DFT results

Crystal & Space group & Case & Theory & Remark & Result & experiment \\
\hline
Ge1 Si1 W1 & C2/m & - & PET-OMAD-S (machine-learned potential) & - & K0 200 GPa & - \\
Ge1 O8 Si2 Zr1 & P2/m & (100)-plane biaxial strain: +2% & PET-OMat-S (machine-learned potential) & - & total energy per atom referenced to zero strain 9.459 meV per atom; mean in-plane stress σ∥ (positive = tensile) 7.700 GPa & - \\
alpha-silicon nitride & - & (0001)-plane biaxial strain: -2.25% & HSE06@PBE & - & theoretical band-gap energy 6.55 eV & unstrained Si3N4 (P31c): optical gap 5.6 eV (powder, diffuse reflectance edge) \\
O6 Sr2 Ti1 Zr1 & P4/mcc & - & PBE & doubtful & harmonic average of the effective mass of holes over crystal directions 2.251 mₑ & - \\
Ge2 Pb2 Se3 Te1 & Pm & - & rev-vdW-DF2 & - & ΔEf -0.31 eV/atom & - \\
cubic strontium hafnate & Pm-3m & +0.8% uniaxial strain parallel to [110] & PBE & - & theoretical density 7.331 g/cc; avg. NN distance rNN 2.240 Å; shortest O–neighbor distance in the first coordination shell 2.067 Å; longest O–X distance (X = first-shell neighbor) 2.074 Å; avg. transverse strain εT -0.209 % & unstrained SrHfO3 (perovskite): density 7.74 g/cm³ (from unit-cell volume) \\
Cd1 O6 Si2 Zn1 & R3 & - & GLLB-SC & doubtful & harmonic average of the effective mass of holes over crystal directions 2.098 mₑ & - \\
TiWN & P3m1 & +1.5% uniaxial strain along [0001] & revPBE & - & electronic density of states near the Fermi level (within about 0.2 eV) 0.452 states/eV per atom; average electron speed at the Fermi level 5.122 10⁵ m/s & - \\
Pt1 Sn1 Te4 & - & 2D slab & r2SCAN & - & avg. NN distance rNN 2.745 Å; thickness t measured between outermost atomic centres 3.290 Å; lattice parameter a 4.050 Å; cell length b 7.017 Å; ⟨d⟩ from the Te site to its 3 NNs 2.818 Å & - \\
CuGaSe2 & Pmn21 & +1% biaxial strain in the (100) plane & LDA & - & electronic density of states near the Fermi level (within about 0.2 eV) 0.054 states/eV per atom; total energy per atom referenced to zero strain 1.619 meV per atom; mean in-plane stress σ∥ (positive = tensile) 1.246 GPa & - \\
Au1 Ni1 Sn8 & C222 & same cell size and shape as PdAuSn8 & PBEsol & - & electronic density of states near the Fermi level (within about 0.2 eV) 0.404 states/eV per atom & - \\
S1 Se1 W1 & - & 2D slab & PBE & without LO-TO splitting & highest optical phonon frequency at Γ 409 cm^-1 & - \\
Ba1 Co2 Si2 & P2_1/c & - & PBE & - & ΔEf -0.47 eV/atom & - \\
Tl4AgInH8 & Cmmm & - & WC & - & V/N 17.4 Å³ per atom & - \\
Hf2ZrNbN4 & Cmmm & -3% uniaxial strain along [001] & r2SCAN & - & longest N–X distance (X = first-shell neighbor) 2.269 Å; avg. transverse strain εT 0.865 % & - \\
Ga3PAsSb & Cm & - & r2SCAN & - & theoretical band-gap energy 0.47 eV & - \\
rock-salt KCl & Fm-3m & -3.6% biaxial strain in the (001) plane, other dimensions held & MS2 & - & theoretical band-gap energy 5.92 eV & unstrained KCl (Fm-3m): band gap 8.2 eV \\
Bi2 Ge1 I2 Sb2 & R-3m & (0001)-plane biaxial strain: -1.6% & rev-vdW-DF2 & doubtful: the gap is so narrow that the bands may be inverted & electron effective mass 0.09 mₑ & - \\
Ba2 O6 Sn1 Zr1 & P4/mmm & - & AM05 & - & ΔEf -2.84 eV/atom & - \\
Ba1 Hf2 O6 Pb1 & Pmm2 & - & MACE-MPA-0 (machine-learned potential) & - & shear modulus (VRH average) 79.10 GPa; isotropic Young's modulus in the Voigt–Reuss–Hill (VRH) scheme 202.4 GPa; Hill-averaged Poisson ratio 0.279; longitudinal sound speed in the polycrystalline material 5.366 km s⁻¹; vt (polycrystal) 2.969 km s⁻¹; elastic Debye temperature θD 401.5 K & - \\
As1 Ga2 In2 P2 Sb1 & Pm & Pm-ordered, unlike-pair fraction 46% & PET-MAD-S 1.6 (machine-learned potential) & - & total energy with respect to the Pm configuration with 62% unlike-atom pairs 20.68 meV per atom & - \\
β-tridymite silicon dioxide & - & (11-20)-plane biaxial strain: -3% & PBE & - & V/N 17.1 Å³ per atom & unstrained SiO2 (P63/mmc): volume 15.23 Å³/atom (diffraction) \\
PbSb2Te4 & - & sheet & rVV10 & - & theoretical lowest direct bandgap 1.070 eV & - \\
C2 N3 Nb6 Si1 & Amm2 & under uniaxial strain of +1.6% in the [001] direction, other dimensions fixed & r2SCAN & - & avg. NN distance rNN 2.268 Å; shortest C–neighbor distance in the first coordination shell 2.232 Å; longest C–X distance (X = first-shell neighbor) 2.294 Å & - \\